## Hf2CoAu (space group P21/m)
LDA results
calculated band-gap energy: 0.0 eV

## CoGa2 (space group Cmcm), (001) surface, 17.2 Å film
r²SCAN+rVV10 results
calculated band-gap energy: 0.0 eV

## MgLaCu2Al (space group I-4m2), (100) surface plane, d_slab = 4.1 Å
HSEsol results
calculated band-gap energy: 0.0 eV

## Bi3SbTe6 (space group P21/m), (010) surface plane, d_slab = 8.6 Å
HISS results
calculated band-gap energy: 1.4 eV

## UPS (space group P4/nmm), (100) surface, 9.3 Å film
HISS results
calculated band-gap energy: 0.0 eV
experiment: bulk UPS (P4/nmm): band gap = 0 eV (metallic, no gap)

## Hf2S3 (space group C2/m), (010) surface plane, d_slab = 5.3 Å
r2SCAN results
calculated band-gap energy: 0.0 eV

## ordered In0.5Ga0.5Se0.75Te0.25 (space group Pm)
HSE06+D3(BJ) results
calculated band-gap energy: 1.1 eV

## ScW (space group P4/nmm)
HISS results
calculated band-gap energy: 0.0 eV

## fluorite-type AuIn2, (311) surface plane, d_slab = 11.8 Å
r²SCAN+SOC results
calculated band-gap energy: 0.0 eV
experiment: bulk AuIn2 (Fm-3m): band gap = 0 eV (a metal, no gap)

## Zr2TaSe6 (space group C2/m)
mBEEF results
calculated band-gap energy: 0.0 eV

## Ag2Cr2SiS6 (space group C2/m), (010) surface plane, d_slab = 15.4 Å
PBEsol results
remark: not the ground state
calculated band-gap energy: 0.2 eV

## MgIrZn (space group I4mm), (110) surface plane, d_slab = 8.9 Å
HSE06 results
calculated band-gap energy: 0.0 eV